Computed values

rock-salt SnSe (space group Fm-3m), (110) surface, 6.3 Å film
functional: DFT (r2SCAN)
mean nearest-neighbour distance: 2.917 angstrom
distance between the top and bottom atomic planes of the slab: 4.080 angstrom
shortest interatomic distance d_min: 2.887 angstrom

Ga2Pd2Ce (space group P4/nmm), (100) surface, 4.2 Å film
functional: DFT-PBEsol
E_surf: 1.28 J/m2

ZrHf2C3 (space group Immm), (001) surface, 19.6 Å film
functional: DFT-PBEsol
E_surf: 3.90 J/m2

alpha-GeSe, nanosheet, 1 layer
functional: PW91
electron affinity χ: 3.40 eV
expt.: GeSe (Pnma): electron affinity 4.27 eV (ionisation energy less the band gap)

AgInCl4 (space group C2/m)
functional: hybrid DFT (HSE06)
theoretical direct gap E_g,dir: 3.321 eV

CuSnO2, sheet
functional: optB88-vdW+U
work function φ: 5.62 eV

rock-salt CrN (space group Fm-3m), (110) surface, 4.3 Å film
functional: WC
remark: not the ground state
work function φ: 4.54 eV

CrTiSb2, (10-10)-oriented slab, about 14 Å thick, with Bi for the outermost Sb
functional: DFT (r2SCAN)
remark: doubtful
theoretical band gap: 0.00 eV